## Al3ScN4 (Pm-3m)
PBEsol results
calculated band gap: 1.95 eV

## SnGe4STe4(11-20) slab (R3m), 6.3 Å thick film
PBE results
calculated band gap: 0.67 eV

## WNb3Te6S2, isolated sheet
r²SCAN+rVV10 results
calculated band gap: 0.00 eV

## CrB-type ScSi (Cmcm), (001) surface, 5.5 Å film
PBE results
calculated band gap: 0.00 eV
lab value: bulk ScSi (Cmcm): band gap = 0 eV (metallic, no gap)

## Ni2V, slab cut parallel to the (001) plane, approx. thickness 8 Å, Ag instead of the outermost Ni
PBEsol results
calculated band gap: 0.00 eV

## NiPdSi2(0 1 0) slab (P21/m), 10.1 Å thick film
PBE results
calculated band gap: 0.00 eV

## SnTe (R-3m), isolated sheet, 3 layers thick
HSEsol results
calculated band gap: 0.15 eV
lab value: SnTe (ferroelectric distorted rock salt, 1 unit cell thick, Fm-3m): band gap = 1.5 eV (few layers, film, 0.63 nm, (001) face, 4.7 K, scanning tunneling spectroscopy)

## InAl3Sb2As2 (Cmm2)
HSE06+D3(BJ) results
calculated band gap: 1.12 eV

## zinc-blende AlP (F-43m)
r2SCAN results
calculated band gap: 1.97 eV
lab value: band gap = 2.45 eV (300 K, indirect absorption edge)

## PbSnCa4O8 (P2/m)
HSE06@PBE results
calculated band gap: 3.16 eV

## Na5Li3O4 (P-43m)
GW (G0W0 from PBE) results
calculated band gap: 4.49 eV

## oP10-CrB4(0 1 0) slab, 8.2 Å thick film
r2SCAN results
calculated band gap: 0.00 eV

## scrutinyite (PbO2), (1 0 0) face, 10.1 Å thick film
PBEsol results
calculated band gap: 0.20 eV
lab value: bulk PbO2 (β, P42/mnm): optical gap = 1.7 eV

## W, (001) film, about 8 Å thick, with Ag for the outermost W
PBEsol results
calculated band gap: 0.00 eV

## SnSi5 (P3m1), (11-20) surface, 7.9 Å film, hydrogen-capped
HSEsol results
calculated band gap: 1.74 eV

## TiHfO4 (Pmma)
HSE06 results
calculated band gap: 3.52 eV
lab value: TiHfO4 (orthorhombic, Pbcn): optical gap = 3.42 eV (film, annealed, indirect allowed transition, XPS Hf:Ti 0.38:0.62, optical absorption)